Computed values

formula  space group  case  observed  theory  cell volume per atom [A^3/atom]
rhombohedral O3SbY  R-3  -  -  HSE06+D3  17.1
cubic AlNbO6Ra2  Fm-3m  -  -  r²SCAN  13.3
trigonal ORb2  P-3m1  -  ORb2 (Fm-3m): volume = 25.52 Å³/atom (diffraction)  rev-vdW-DF2  29.9
BaPtCd  P4/nmm  -  -  r²SCAN  27.3
cubic AcRh  Pm-3m  -  -  GGA-PBE  25.7
2H-Se2Ta  -  -  volume = 21.58 Å³/atom (diffraction)  r2SCAN+rVV10  22.3
LaSb2O4Cl  P4/mmm  -  -  DFT-LDA  15.8
Th3RhIr2Sn3  P-6  -  -  r²SCAN  22.7
cubic AcIn  Pm-3m  spin-unpolarized  -  r2SCAN+rVV10  34.1
TiCl  R-3m  -  -  r2SCAN+rVV10  18.8
cubic BiTl  Pm-3m  -  -  r2SCAN+rVV10  30.0
tetragonal Bi2LaNi2  P4/nmm  -  -  r²SCAN  22.1